First-principles data

According to r2SCAN, plutonium silicide (PuSi) [F-43m] (remark: not the ground state) has a net magnetic moment of 2.50 μB/atom. As measured, PuSi (Pnma) has a saturation moment per atom of 0.165 μB (saturation magnetisation).

According to LDA, Mg2Mn2S3Te [Cm] (spins 120° spiral) has a net magnetic moment of 0.00 μB/atom.

According to LDA, intermetallic CoPd3 [R-3m] (under an applied pressure of 10 GPa) has a net magnetic moment of 0.70 μB/atom. Experiment gives CoPd3 (phase not stated) at ambient pressure a saturation moment per atom of 0.85 μB (extrapolated to 0 K and infinite field, magnetic induction).

At the vdW-DF-cx level, intermetallic Re4Fe2PtCo3 [P4mm] (remark: doubtful) shows a net magnetic moment of 0.24 μB/atom.

According to BLYP, bismuth ruthenium manganese oxide (Bi3RuMn2O9) [C2/m] has a net magnetic moment of 0.59 μB/atom.

At the PBEsol level, intermetallic FeSn5 [I4/mcm] shows a net magnetic moment of 0.31 μB/atom.

At the HSE06 level, Nb3VAs4Te4 [C2] (at 6 GPa) shows a net magnetic moment of 0.19 μB/atom.

According to HSEsol, intermetallic Sc4ZrFe5 [P4/mmm] (under an applied pressure of 2 GPa) has a net magnetic moment of 0.74 μB/atom.

At the PBEsol level, L12 Fe3Ga [Pm-3m] (-1% uniaxial strain along [110]) shows a net magnetic moment of 1.74 μB/atom.

According to PBEsol, FeCuBr2I2 [C2] has a net magnetic moment of 0.00 μB/atom.

According to PBEsol, titanium molybdenum iron arsenide (TiMoFe2As4) [Pm] has a net magnetic moment of 0.46 μB/atom.

According to vdW-DF, intermetallic CoPd [Pmma] (+1.5% (001) biaxial strain) has a net magnetic moment of 1.10 μB/atom. Experiment gives unstrained CoPd (alloy, Fm-3m) a saturation moment per atom of 1.165 μB (magnetic induction).

According to HSE06, MoRb2OCl5 [I4mm] (+2% (110) biaxial strain) has a net magnetic moment of 0.11 μB/atom.

At the mBJ level, NiLaBaSbO6 [Cm] (under an applied pressure of 8 GPa) shows a net magnetic moment of 0.20 μB/atom.

At the HLE17 level, NiWO4 [P2/c] shows a net magnetic moment of 0.33 μB/atom.

According to PBEsol, barium nickel indium oxide (BaNi4InO7) [F-43m] (noncoplanar tetrahedral spin state) has a net magnetic moment of 0.00 μB/atom.

According to r2SCAN, intermetallic ScTiCu4 [P4/mmm] has a net magnetic moment of 0.09 μB/atom.

At the r2SCAN level, iridium platinum cobalt silicide (IrPtCo6Si4) [Pm] (+1% (001) biaxial strain) shows a net magnetic moment of 0.40 μB/atom.

At the rMS-RPBEl level, MnRhNiAl [Pmmm] shows a net magnetic moment of 1.14 μB/atom.

At the mBJ level, CuGeF4 [C2/c] shows a net magnetic moment of 0.17 μB/atom.

At the PBEsol level, Ag2CuF4 [Cmce] (-0.5% biaxial strain in the (001) plane) shows a net magnetic moment of 0.14 μB/atom.

At the LDA level, platinum nickel fluoride (PtNiF2) [R-3m] ((0001) in-plane biaxial strain of +3.6%, no out-of-plane cell relaxation) shows a net magnetic moment of 0.49 μB/atom.

According to PBEsol, Ti2Mo5Co [Pmmm] (+1% uniaxial strain along [100]) has a net magnetic moment of 0.10 μB/atom.

According to PBEsol, vanadium gallium fluoride (VGaF3) [Pm-3m] (+2% (001) biaxial strain) has a net magnetic moment of 0.00 μB/atom.

According to r2SCAN, MnFe [Cmmm] (+2.4% biaxial strain in the (010) plane, other dimensions held) (remark: doubtful: it relaxed to a cell whose proportions differ from the given one's by over 8%) has a net magnetic moment of 3.23 μB/atom.

According to WC, magnesium chromium fluoride (MgCrF5) [C2/c] (parallel spin alignment) has a net magnetic moment of 0.43 μB/atom.

At the PBEsol level, Mn5Si2Al [I4/mmm] shows a net magnetic moment of 0.65 μB/atom.

According to WC, gadolinium aluminum hydride (GdAlH6) [R-3m] has a net magnetic moment of 0.88 μB/atom.

At the r2SCAN level, UCoAl4 [P-62m] (+2% uniaxial strain along [0001]) (remark: doubtful) shows a net magnetic moment of 0.38 μB/atom.

At the PBEsol level, intermetallic Co2Pt2NiAl [C2/m] (uniaxially strained by -3% along [001]) shows a net magnetic moment of 0.59 μB/atom.

At the LDA level, MnTiO3-II (-2.4% (0001) biaxial strain) shows a net magnetic moment of 0.00 μB/atom.

According to SOGGA11, intermetallic RuCo4Ga3 [P4/mmm] (remark: doubtful) has a net magnetic moment of 0.12 μB/atom.